Calculated properties

lead germanide PbGe in F-43m, (110) face, 4.6-Å-thick slab; PBEsol; calculated bandgap: 0.4 eV
tricobalt tetraselenide, thin (001)-oriented layer, thickness ~11 Å, Te replacing the outermost Se atoms; r2SCAN; calculated bandgap: 0.0 eV
InGaSSe in R3m, 2D sheet, 1-layer; PBE+D3(BJ); calculated bandgap: 1.9 eV
thorium orthosilicate in I41/amd, (110) face, 10.1-Å-thick slab; PBEsol; calculated bandgap: 4.2 eV
diamond cubic Si in Fd-3m; LAK; calculated bandgap: 1.2 eV; vs experiment: band gap = 1.12 eV (cubic, 298 K)
SnSiO4 in Cmmm, (010) surface, 12.9 Å film; PBE0@PBE; calculated bandgap: 4.2 eV
AlGa2P3 in Cmc21; HSE06@PBE; calculated bandgap: 2.4 eV
Al2AsSb in R3m, (11-20) surface, 12.7 Å film; HSE06; calculated bandgap: 1.4 eV
MoReS3Se in Pm; r2SCAN+rVV10; calculated bandgap: 0.0 eV
4H-niobium(IV) selenide, 2D sheet, N = 3 layers; PBEsol; calculated bandgap: 0.0 eV; vs experiment: bulk NbSe2 (P-6m2): band gap = 0 eV (a metal, no gap)
Ge2Sb2Se5 in P-3m1; HSE06@PBE; calculated bandgap: 0.5 eV
indium gallium phosphide InGa2P3 in Imm2, (010) face, 5.9-Å-thick slab; PBEsol; calculated bandgap: 0.2 eV
Tl3AsSe3 in R3m; r2SCAN; calculated bandgap: 1.0 eV; vs experiment: band gap = 1.3 eV
tungsten rhenium molybdenum sulfide WReMoS6, 2D sheet; r2SCAN; calculated bandgap: 0.0 eV
molybdenum rhenium sulfide MoReS4 in Pmma, 2D sheet, N = 3 layers; rev-vdW-DF2; calculated bandgap: 0.0 eV
SnP2S6 in R3; HSE06@PBE; calculated bandgap: 2.1 eV; vs experiment: band gap = 2.3 eV (layered rhombohedral R3, single crystal, UV-Vis-NIR transmission)